DFT results

PBE+U+D3(BJ) gives WMoO₄ (space group P6̄m2, No. 187) (remark: doubtful) a G_Hill of 56.66 GPa, a Hill Young's modulus E_H of 144.0 GPa, an elastic stiffness constant C11 of 493.7 GPa, an elastic stiffness constant C12 of 173.2 GPa, an elastic stiffness constant C13 of 9.70 GPa and an elastic stiffness constant C33 of 56.11 GPa.
PBE gives Cr₃AgN (space group P4̄m2, No. 115) an E_f of -0.03 eV/atom.
PBE predicts that HfZrO4 (space group C2/m) has an atomic volume of 14.9 Å³ per atom.
r2SCAN gives HfZrMo4N6 (space group P312) (+0.5% biaxial strain in the (0001) plane) an electronic DOS in a window of about ±0.4 eV centered on the Fermi energy of 0.302 states/eV per atom, a strain energy of 1.012 meV per atom and a mean in-plane normal stress in the tension-positive convention of 2.965 GPa.
PBE predicts that LiMn2Se4 (space group Fd-3m) has an a-axis length of 10.58 Å, a ρ of 4.859 g/cm^3 and a mean distance to the closest neighbouring atom of 2.500 Å.
PBE0@PBE gives GeSnO2 (space group P4mm) a calculated minimum vertical band gap of 3.248 eV.
PBEsol+D3(BJ) predicts that α-NaH2N (space group Fddd) (+1.5% uniaxial strain along [001]) has a calculated minimum vertical band gap of 2.008 eV.
PBEsol predicts that Sr₂SnTiO₆ (space group I4/m, No. 87) (biaxial ε_∥ = -1%, (100) plane) has a cell parameter along the c axis of 7.949 Å, a ρ of 5.879 g/cm^3, a mean distance to the closest neighbouring atom of 2.080 Å, a shortest Ti nearest-neighbour distance of 1.938 Å, a distance from Ti to its farthest first-shell neighbor of 1.954 Å and an out-of-plane strain ε_⊥ for the (100) orientation of 0.755 %.
Stillinger-Weber (force field) predicts that Zn₅S₄Te (space group I4̄m2, No. 119) (biaxial ε_∥ = +1.5%, (001) plane) has an atomic volume of 21.9 Å³ per atom.
EAM (force field) gives TaCo3 (space group R-3m) (at 15 GPa) an atomic volume of 11.5 Å³ per atom. In experiments on TaCo3 (R-3m) at ambient pressure, the volume is 12.21 Å³/atom (diffraction).
PBEsol gives Heusler Co₂FeGa a magnetization M of 1.25 Bohr magnetons per atom. Experiment gives it a saturation moment per atom of 1.292 μB.
LDA predicts that wurtzite SiGe (space group P63mc) has an atomic volume of 21.1 Å³ per atom.